{"formula": "Au2ClF3", "sg": "C2", "xc": "HSE06+D3(BJ)", "computed band gap Eg [eV]": 0.27}
{"formula": "K2FeSe2O6", "sg": "R-3m", "xc": "MACE-MPA-0 (machine-learned potential)", "cell volume per atom [Å^3/atom]": 16.3}
{"formula": "CaSn2S3", "sg": "P-3m1", "case": "at 4.5 GPa", "xc": "r2SCAN meta-GGA", "cell volume per atom [Å^3/atom]": 22.9}
{"formula": "lonsdaleite Ge", "case": "+1.5% equibiaxial strain in (11-20)", "xc": "MS-PBEl", "cell volume per atom [Å^3/atom]": 23.8, "measured": "unstrained Ge (Fd-3m): volume 22.63 Å³/atom (298 K, diffraction)"}
{"formula": "ordered AuTe0.5S0.5", "sg": "Cmc2_1", "xc": "HSE06 hybrid DFT", "remark": "doubtful: it includes the strain energy of another functional's geometry", "formation energy [eV atom⁻¹]": 0.11}
{"formula": "Ta3ZnN", "sg": "Cmcm", "case": "under an applied pressure of 4 GPa", "xc": "SevenNet-l3i5 (machine-learned potential)", "cell volume per atom [Å^3/atom]": 14.3}
{"formula": "NiWSb2", "sg": "P6_3/mmc", "xc": "DFT (PBEsol)", "computed band gap Eg [eV]": 0.00}
{"formula": "In3Se2S", "sg": "P3m1", "xc": "DFT-LDA", "cell volume per atom [Å^3/atom]": 26.7}
{"formula": "In5AlP4As2", "sg": "P3m1", "xc": "rVV10", "computed band gap Eg [eV]": 0.00}
{"formula": "AgAlSeSO8", "sg": "C2/m", "case": "C2/m configuration, 0% heteroatomic pairs", "xc": "r2SCAN meta-GGA", "remark": "doubtful: it relaxed to a cell whose proportions differ from the given one's by over 8%", "cell volume per atom [Å^3/atom]": 12.5}
{"formula": "FeMnNi3", "sg": "Cmcm", "case": "under an applied pressure of 2.5 GPa", "xc": "DFT (PBEsol)", "remark": "doubtful: it relaxed to a cell whose proportions differ from the given one's by over 8%", "cell volume per atom [Å^3/atom]": 10.5}
{"formula": "Co4As4Te3Se", "sg": "R3", "xc": "MACE-MPA-0 (machine-learned potential)", "bulk modulus K [GPa]": 112}